According to r2SCAN+rVV10, spinel N₄Si₃ has a formation energy of -1.21 eV/atom. In the lab, it shows a formation enthalpy of -776 kJ/mol (powder, oxide melt drop solution calorimetry).
At the optB88-vdW level, alpha-CsCl in Pm-3m shows a formation energy of -2.26 eV/atom. In experiments on it, the formation enthalpy is -433 kJ/mol (298 K).
At the PBE0 level, hauerite (MnS2) in Pa-3 shows an elastic constant C33 of 118 GPa, an elastic constant C44 of 35.5 GPa and an elastic constant C66 of 35.5 GPa.
At the BEEF-vdW level, wurtzite CuH shows an elastic constant C33 of 131 GPa, an elastic constant C44 of 30.5 GPa and an elastic constant C66 of 29.6 GPa.
According to MS2, B1 HoN has a lattice constant a of 4.827 Å. Experimentally, it has a = 4.875 Å (NaCl type).
At the RPBE level, delafossite CuLaO₂ in R-3m shows a volume of 18.9 Å³/atom. Measurements on it find a volume of 18.10 Å³/atom (diffraction).
At the HSE06+D3 level, rock-salt EuS in Fm-3m shows a bulk modulus of 56 GPa. Measurements on EuS (Fm-3m) find a bulk modulus of 61.5 GPa (NaCl-type (B1), X-ray diffraction under pressure).
At the r2SCAN+D3 level, monoclinic CrS (remark: D3 may have made this false) shows a computed band gap of 0.05 eV.